| Crystal | Symmetry | System | Method | Remark | Result | measured |
|---|---|---|---|---|---|---|
| tetragonal Rh5Ge7 | I4mm, No. 107 | - | r²SCAN | - | lattice constant a 8.004 angstrom; c 6.069 angstrom | - |
| ScInSe2 | R3m | - | r²SCAN | - | lattice constant a 3.899 angstrom; c 23.31 angstrom | - |
| tetragonal Ga2CuAsS2 | I-4m2, No. 119 | Ge(Ga) center, 1 out of 10 | GGA-PBEsol | - | lattice constant a 3.858 angstrom; c 16.05 angstrom; average distance from the impurity site to the 4 nearest atoms 2.452 angstrom; relative change in volume per atom 0.854 % | - |
| chalcopyrite cadmium germanium arsenide | I-42d, No. 122 | - | r²SCAN | - | lattice constant a 5.984 angstrom; c 11.31 angstrom | a = 5.942 Å (chalcopyrite, X-ray diffraction) |
| Sn3Si5 | Pm | - | GGA-PBEsol | - | lattice constant a 5.862 angstrom; unit-cell edge length b 4.128 angstrom; c 8.241 angstrom | - |
| tetragonal Au2SmSi2 | I4/mmm, No. 139 | Ca(Sm) center, 1 out of 5 | GGA-PBEsol | - | lattice constant a 4.284 angstrom; c 10.11 angstrom; average distance from the impurity site to the 16 nearest atoms 3.274 angstrom; relative change in volume per atom -0.112 % | - |
| Cd5HgSe4Te2 | Cm | - | r²SCAN | - | lattice constant a 16.43 angstrom; unit-cell edge length b 4.447 angstrom; c 10.57 angstrom | - |
| rhombohedral Zn5Be2S4Se3 | R3m, No. 160 | Sb(Se) center (site 1 of 3), 1 out of 9 | r²SCAN | - | lattice constant a 3.795 angstrom; c 66.03 angstrom; average distance from the impurity site to the 4 nearest atoms 2.477 angstrom; relative change in volume per atom 1.129 % | - |
| tetragonal GaMnGe | P4/nmm, No. 129 | Hg(Ga) center, 1 out of 8 | r²SCAN | - | lattice constant a 4.099 angstrom; c 5.920 angstrom; average distance from the impurity site to the 9 nearest atoms 2.840 angstrom; relative change in volume per atom 3.616 % | - |
| cubic iron (Fe) | Fm-3m, No. 225 | - | GGA-PBEsol | - | lattice constant a 3.425 angstrom; crystallographic density Dx 9.229 g/cm3; average nearest-neighbor distance 2.422 angstrom; minimum interatomic distance 2.422 angstrom | a = 3.6 Å (γ (fcc), high-temperature phase); Fe (Im-3m): density 7.86 g/cm³ (pure) |
| Zn4P6N12O | I-43m | Sb substituting for Zn, 1 in 8 | r²SCAN | - | lattice constant a 8.072 angstrom; average distance from the impurity site to the 4 nearest atoms 2.346 angstrom; relative change in volume per atom 1.826 % | - |
| orthorhombic cesium metavanadate (CsVO3) | Pbcm, No. 57 | - | r²SCAN | - | lattice constant a 5.463 angstrom; unit-cell edge length b 12.29 angstrom; c 5.785 angstrom; crystallographic density Dx 3.966 g/cm3; average nearest-neighbor distance 1.970 angstrom; minimum interatomic distance 1.643 angstrom | a = 5.393, b = 12.249, c = 5.786 Å (diffraction, on the paper's own axes) |
| L12 Fe3Ge | - | Zn(Ge) center, 1 out of 8 | GGA-PBEsol | - | lattice constant a 3.586 angstrom; average distance from the impurity site to the 12 nearest atoms 2.532 angstrom; relative change in volume per atom 0.235 % | - |
| monoclinic Zn8Ag3Sr3 | C2/m, No. 12 | Al(Zn) center (5-fold site), 1 out of 16 | r²SCAN | - | lattice constant a 14.29 angstrom; unit-cell edge length b 9.409 angstrom; c 4.504 angstrom; average distance from the impurity site to the 5 nearest atoms 2.679 angstrom; relative change in volume per atom 0.347 % | - |
| hexagonal vanadium ditelluride (VTe2) | P-6m2, No. 187 | - | rVV10 | - | lattice constant a 3.672 angstrom; c 27.13 angstrom | - |
| rhombohedral HfV2MgO6 | R3, No. 146 | Ta(Hf) center, 1 out of 4 | r²SCAN | - | lattice constant a 5.152 angstrom; c 13.96 angstrom; average distance from the impurity site to the 6 nearest atoms 2.008 angstrom; relative change in volume per atom 0.002 % | - |
| VMoS3Se | Cm | - | r²SCAN+D3(BJ) | - | lattice constant a 5.557 angstrom; unit-cell edge length b 3.208 angstrom; c 12.36 angstrom; crystallographic density Dx 4.909 g/cm3; average nearest-neighbor distance 2.399 angstrom; mean bond length at the V site for 6-fold coordination 2.362 angstrom | - |
| hexagonal manganese diboride (MnB2) | P6/mmm, No. 191 | Al(B) center, 1 out of 16 | GGA-PBEsol | - | lattice constant a 3.059 angstrom; c 2.883 angstrom; average distance from the impurity site to the 3 nearest atoms 1.993 angstrom; relative change in volume per atom 5.100 % | - |
| monoclinic K2H2MnOF5 | P2_1/m, No. 11 | N(O) center, 1 out of 4 | HSE | not the ground state | lattice constant a 6.043 angstrom; unit-cell edge length b 8.157 angstrom; c 6.444 angstrom; average distance from the impurity site to the 2 nearest atoms 1.029 angstrom; relative change in volume per atom 0.391 % | - |
| tetragonal LaCaSe2 | P4/mmm, No. 123 | K(La) center, x_K = 25% | r²SCAN | - | lattice constant a 4.294 angstrom; c 6.085 angstrom; average distance from the impurity site to the 6 nearest atoms 3.089 angstrom; relative change in volume per atom 2.037 % | - |
| tetragonal Cu4Sc3Y | P4/mmm, No. 123 | Zr(Sc) center (site 3 of 3), 1 out of 12 | r²SCAN | - | lattice constant a 4.657 angstrom; c 6.616 angstrom; average distance from the impurity site to the 8 nearest atoms 2.752 angstrom; relative change in volume per atom 0.163 % | - |
| tetragonal Zn2Co2Ir2TiZr | P-4m2, No. 115 | - | r²SCAN | - | lattice constant a 4.271 angstrom; c 6.098 angstrom | - |
| hexagonal AlTi4N3 | P6_3/mmc, No. 194 | Br(N) center (site 2 of 2), x_Br = 4.17% | r²SCAN | - | lattice constant a 3.005 angstrom; c 23.58 angstrom; average distance from the impurity site to the 6 nearest atoms 2.407 angstrom; relative change in volume per atom 2.430 % | - |
| tetragonal Ga2AuAgSe4 | I-4, No. 82 | Mg(Ag) center, 1 out of 5 | r²SCAN | - | lattice constant a 5.953 angstrom; c 11.25 angstrom; average distance from the impurity site to the 4 nearest atoms 2.606 angstrom; relative change in volume per atom 0.969 % | - |
| tetragonal ZnNi2Mn | P4/mmm, No. 123 | - | GGA-PBEsol | - | lattice constant a 3.756 angstrom; c 3.288 angstrom | - |
| tetragonal Ga3ZnAu4La2 | P-4m2, No. 115 | Li(Ga) center (5-fold site), 1 out of 12 | r²SCAN | - | lattice constant a 4.480 angstrom; c 10.35 angstrom; average distance from the impurity site to the 5 nearest atoms 2.596 angstrom; relative change in volume per atom -0.094 % | - |
| rhombohedral Mo3V4 | R-3m, No. 166 | Ti(V) center (site 1 of 2), 1 out of 16 | r²SCAN | - | lattice constant a 4.302 angstrom; c 18.69 angstrom; average distance from the impurity site to the 14 nearest atoms 2.838 angstrom; relative change in volume per atom 0.772 % | - |
| cubic aluminum phosphide | - | substitutional vanadium impurity at the Al site, 1 out of 27 | r²SCAN | - | lattice constant a 5.482 angstrom; average distance from the impurity site to the 4 nearest atoms 2.387 angstrom; relative change in volume per atom 0.164 % | - |
| hexagonal titanium monosulfide (TiS) | P6_3/mmc, No. 194 | Cr(Ti) center, 1 out of 18 | r²SCAN | doubtful: the cells may be in different spin or electronic states, so their differences needn't come from the stated change | lattice constant a 3.320 angstrom; c 6.345 angstrom; average distance from the impurity site to the 6 nearest atoms 2.506 angstrom; relative change in volume per atom 2.111 % | - |
| RbKSb2S4 | C2 | - | GGA-PBEsol | - | lattice constant a 8.872 angstrom; unit-cell edge length b 9.341 angstrom; c 6.858 angstrom | - |
| Bi6MoO12 | R-3 | S substituting for O (next to 2 Bi), 1 in 24 | HSE | - | lattice constant a 11.12 angstrom; c 9.406 angstrom; average distance from the impurity site to the 2 nearest atoms 2.634 angstrom | - |
| filled skutterudite Fe4EuSb12 | - | - | GGA-PBEsol | not the ground state | lattice constant a 9.056 angstrom | a = 9.17 Å (polycrystal, powder X-ray diffraction) |